PBE predicts that a (110) film of TiH2 (approximately 8 Å thick) has a cell length a of 3.127 Å, a b of 4.423 Å and an out-of-plane distance between the outermost atoms of 6.412 Å.
PBE gives the (001) surface of CoNiGeSi (P21/m) (11.9 Å film) a surface energy γ of 1.60 J m-2.
PET-OMAD-S (machine-learned potential) predicts that CdHg5Zn2S4Se4 (Amm2) has an enthalpy of formation of -0.37 eV per atom.
HSE06@PBE predicts that the (11-20) surface of SiGe (P3m1) (7.8 Å film, hydrogen-capped) has an E_vac − E_VBM of 4.96 eV.
HSE06@PBE gives the (110) surface of rock-salt SrS (12.7-Å-thick slab) a calculated smallest valence-to-conduction band gap at the same k-point of 3.137 eV. Measurements on bulk SrS (NaCl type, Fm-3m) find a smallest direct gap of 4.83 eV (single crystal, 2 K, direct gap at X point).
PBE predicts that P substituting for S (next to 2 Mg and 2 Zn) in MgZn3S4 (Pmm2) (under +3% of biaxial strain in the (001) plane, 6.25% P) has a cell length a of 4.009 Å, a b of 8.027 Å, a c of 5.317 Å, an average nearest-neighbor distance at the 4-coordinate dopant site of 2.428 Å and a ΔV_atom/V_atom of 0.316 %.
WC gives a neutral Li vacancy (13-fold site) in alpha-LiH2N (32-atom simulation cell, with respect to the elemental phases) (remark: doubtful: it includes the strain energy of another functional's geometry) a formation enthalpy of 3.40 eV.
PBE gives Au3LiRb2 (P-3m1, #164) (remark: doubtful: the cell and its end members may not have kept one structure) an alloy formation enthalpy from the Pm-3m parent compounds RbAu and LiAu of 25.08 meV per atom.
PBE predicts that a (100) film of SnPd (approx. thickness 9 Å, Si instead of the outermost Sn) has a workfunction of 4.67 eV.
PBE predicts that Ce replacing La in LaB4C2 (Amm2, #38) (1/4 substitution) (remark: doubtful) has an average DOS within approximately ±0.4 eV of the Fermi level of 0.401 states/eV per atom.
PET-OMat-S (machine-learned potential) predicts that a sheet of GeSb2SeTe3 (R3m, #160) (2 layers thick) (remark: doubtful: it includes the strain energy of another functional's geometry) has an energy of cleavage of 0.09 J m-2.
PBEsol gives a (001) film of Pd (approx. thickness 14 Å, Cu instead of the outermost Pd) a magnetic moment of 0.00 μ_B/atom.
SevenNet-0 (machine-learned potential) gives Rb4ClF3 (Pm-3m, #221) an average volume per atom of 28.0 Å³ per atom.
optB88-vdW predicts that ZnSiS3 (R3m) has an average DOS within approximately ±0.2 eV of the Fermi level of 0.248 states/eV per atom.
PBE predicts that a neutral Ge vacancy (3-fold site) in SnSi3C2Ge2 (P3m1, #156) (calculated in a cell of 32 atoms) has an average DOS within approximately ±0.4 eV of the Fermi level of 0.178 states/eV per atom.
r2SCAN predicts that a sheet of Pt2TiTe2Se4 has an enthalpy of formation of -0.62 eV per atom.
PBEsol gives Pd replacing Ag (site 2 of 3) in Cd4Ag5Mg (P4/mmm, #123) (Pd doping level: 10%) an average DOS within approximately ±0.4 eV of the Fermi level of 0.271 states/eV per atom.
LDA predicts that the (110) surface of gupeiite (Fe3Si) (7.8-Å-thick slab) has a magnetic moment of 1.35 μ_B/atom.
PET-OMat-S (machine-learned potential) predicts that Ge5SnSiC5 (Pm, #6) has an enthalpy of formation of 0.66 eV per atom.
PBEsol predicts that the (11-20) surface of Cd2PI (P3m1, #156) (8.7-Å-thick slab) has an electron affinity χ of 3.95 eV.
RPBE gives the (110) surface of rock-salt SrTe (Fm-3m) (9.5 Å film) (remark: doubtful: it includes the strain energy of another functional's geometry) a surface energy γ of 0.47 J m-2.
r2SCAN+rVV10 predicts that WNbSe4 (P-3m1, #164) has an average DOS within approximately ±0.4 eV of the Fermi level of 0.378 states/eV per atom.
PBE gives SiGe2N4 (Imma, #74) a crystal density of 5.658 g/cm3, a nearest-neighbor distance averaged over all atoms of 1.913 Å, a cell length a of 5.737 Å, a b of 5.766 Å, a c of 8.140 Å and a mean Si–neighbor distance (4 nearest neighbors) of 1.918 Å.
r2SCAN gives the (11-20) surface of Sn2Si3C4Ge (R3m, #160) (3.4-Å-thick slab) an electron affinity χ of 3.93 eV.
LDA gives a neutral Co vacancy (site 2 of 2) in Co3NiSi8 (C2/m) (36-atom cell) an average DOS within approximately ±0.4 eV of the Fermi level of 0.251 states/eV per atom.
PBEsol gives SrZn2Sb2 (P-3m1) an average DOS within approximately ±0.4 eV of the Fermi level of 0.068 states/eV per atom.
PBE gives the (110) surface of NiMo (P4/nmm, #129) (11.1-Å-thick slab) a surface energy γ of 2.20 J m-2.
WC predicts that the (100) surface of B19 PtTi (4.6-Å-thick slab) (remark: doubtful: it includes the strain energy of another functional's geometry) has a surface energy γ of 2.01 J m-2.
PBE gives the (0001) surface of Mo3TlTe3 (P63/m) (9.1 Å film) an electron affinity χ of 4.30 eV.
PBE0@PBE gives the (10-10) surface of wurtzite GaAs (P63mc) (7.0 Å film) a calculated band gap of 2.43 eV. When bulk GaAs (zincblende, F-43m) is measured, the band gap is 1.42 eV (300 K, spectroscopic ellipsometry).
PBE gives Tl6TeO6 (R-3, #148) an average volume per atom of 23.5 Å³ per atom.
TPSS gives a neutral Al interstitial in Al3Ag (P4/mmm, #123) (32-atom simulation cell, -1% equibiaxial strain parallel to (001)) an average DOS within approximately ±0.4 eV of the Fermi level of 0.307 states/eV per atom.